Simulation summary

With GGA-PBEsol, we obtain for HfTiGe2 in Pmma (-3.6% uniaxial strain along [001], other dimensions held) a density of electronic states g(E) within roughly 0.2 eV on either side of the Fermi level of 0.480 states/eV per atom and a uniaxial stress (+ tensile, − compressive) of -5.120 GPa. Calculations on FeCoPtNi in Pmmm, No. 47 with GGA-PBEsol yield a cell parameter a of 3.591 Å, a cell length b of 3.615 Å, a c of 3.695 Å, a ρ of 12.76 g/cc and a mean nearest-neighbour (NN) spacing of 2.548 Å. Calculations on Zr3Mo2Si3 in P63/mcm, No. 193 with r²SCAN yield a volume per atom of 17 Å^3/atom. Calculations on potassium hexachlorotantalate(IV) in Fm-3m, No. 225 with TPSS yield a density of electronic states g(E) within roughly 0.2 eV on either side of the Fermi level of 0.805 states/eV per atom. Calculations on PtCu in P-6m2, No. 187 with GGA-PBE yield an E_form of -0.1 eV atom⁻¹. Calculations on YAl5N6 in P-3m1 with GGA-PBEsol yield a volume per atom of 9 Å^3/atom. Calculations on MnFeCo3Pd3 in P4mm (+1.6% biaxial strain in the (001) plane, other dimensions held) with GGA-PBE yield a density of electronic states g(E) within roughly 0.2 eV on either side of the Fermi level of 0.935 states/eV per atom, a spin polarisation near the Fermi level of -65.39 %, a highest spin magnetic moment among all atomic sites of 3.767 μB, a strain energy of 6.699 meV per atom and a half-trace of the in-plane stress tensor (compression negative) of 4.971 GPa. Calculations on In2Ga2N3As in Pm, No. 6 (-1.5% uniaxial strain along [100]) with PET-OMAD-S (machine-learned potential) yield a strain energy of 1.996 meV per atom and a uniaxial stress (+ tensile, − compressive) of -2.760 GPa. With MACE-MPA-0 (machine-learned potential), we obtain for CdSnO3 in C2/m (+1.6% biaxial strain in the (100) plane) a strain energy of 2.754 meV per atom and a half-trace of the in-plane stress tensor (compression negative) of 1.874 GPa. Calculations on D022 NbAl3 in I4/mmm with rSCAN yield a density of electronic states g(E) within roughly 0.2 eV on either side of the Fermi level of 0.111 states/eV per atom. Calculations on LiMnVF6 in P42nm, No. 102 (-2.25% biaxial strain in the (110) plane) with r²SCAN yield a magnetization M of 0.8 μ_B/atom. With PBE+SOC, we obtain for tungsten triselenide in P6/mmm, No. 191 a theoretical band gap of 0.0 eV. Calculations on InGa3O6 in Cm with GGA-PBEsol (remark: doubtful) yield a hole effective mass (harmonic mean over directions) of 3.211 m_0. Calculations on In3ScO6 in R-3, No. 148 (R-3 order with 50% unlike pairs) with MACE-MPA-0 (machine-learned potential) yield an E_form of -2.2 eV atom⁻¹. Calculations on aluminium tantalate in Cmc21, No. 36 (+1.5% biaxial strain in the (001) plane, other dimensions held) with GGA-PBEsol (remark: doubtful) yield a conduction-band effective mass of 2.05 m_0. Calculations on Ga5ScN6 in R3 with GFN1-xTB (tight binding) yield a G_Hill of 42.00 GPa, a Hill Young's modulus E_H of 110.8 GPa, an elastic tensor component C11 of 166.3 GPa, an elastic tensor component C12 of 77.48 GPa, an elastic tensor component C13 of 61.45 GPa and an elastic tensor component C33 of 187.7 GPa. Calculations on Cd3STe2 in Cm, No. 8 (+1.2% biaxial strain in the (001) plane) with r²SCAN yield a hole effective mass (harmonic mean over directions) of 0.236 m_0, a strain energy of 1.773 meV per atom and a half-trace of the in-plane stress tensor (compression negative) of 0.866 GPa. Calculations on W2MoReS8 in Pmm2, No. 25 (+1.5% uniaxial strain along [100]) with PBE+D3(BJ) yield a volume per atom of 17 Å^3/atom. Calculations on cubic perovskite potassium manganese trifluoride (spins ferromagnetic) with r²SCAN yield a theoretical band gap of 2.1 eV. With SevenNet-0 (machine-learned potential), we obtain for PtIr2CoSi4 in Pm, No. 6 a G_Hill of 47.56 GPa and a Hill Young's modulus E_H of 130.6 GPa. Calculations on PdPtSbPb in P3m1 with GGA-PBEsol yield a volume per atom of 21 Å^3/atom. With LAK, we obtain for ordered Mg0.5Zn0.5O in Pmn21, No. 31 (-2% uniaxial strain along [010]) a theoretical minimum direct band gap of 2.502 eV. Experimentally, Mg0.5Zn0.5O (alloy, P63mc) has a band gap of 4.5 eV (film). With LDA, we obtain for AgTl in P4/mmm, No. 123 (remark: doubtful) a Fermi velocity averaged over the Fermi surface of 11.66 10⁵ m/s. Calculations on Ti2SiO6 in C2 (-2% uniaxial strain along [001]) with GGA-PBE (remark: doubtful) yield a hole effective mass (harmonic mean over directions) of 2.051 m_0. Calculations on Li5V8O16 in P-1 with PBE+U yield a cell parameter a of 5.968 Å, a cell length b of 6.764 Å and a c of 7.936 Å. With GGA-PBEsol, we obtain for Zr4InAlN2 in P-6m2 (+1% biaxial strain in the (0001) plane) a strain along the (0001) plane normal of -0.797 %. Calculations on Mg2ZnO3 in P3m1, No. 156 (-0.8% biaxial strain in the (0001) plane) with r²SCAN yield a conduction-band effective mass of 0.33 m_0. Calculations on a sheet of HfZrS4 with WC yield an E_vac − E_CBM of 5.4 eV. With LAK, we obtain for WZ indium(III) arsenide a theoretical band gap of 0.3 eV. As measured, InAs (wurtzite, P63mc) has a band gap of 0.48 eV (nanostructure, 10 K, polarized photocurrent spectroscopy). With r²SCAN, we obtain for Cu2O in Pn-3m (at 6 GPa) a T_m of 1037 K. In experiments on Cu2O (cubic, Pn-3m) at ambient pressure, the melting point is 1230 °C, or 1503 K. Calculations on beryllium selenate in I-4, No. 82 with GGA-PBEsol yield a G_Hill of 26.34 GPa, a Hill Young's modulus E_H of 61.31 GPa, an elastic tensor component C11 of 69.76 GPa, an elastic tensor component C12 of -11.47 GPa and an elastic tensor component C13 of 25.42 GPa. Calculations on tetragonal palladium difluoride with PET-OMat-S (machine-learned potential) (remark: without LO-TO splitting) yield an ω_max(Γ) of 355 1/cm.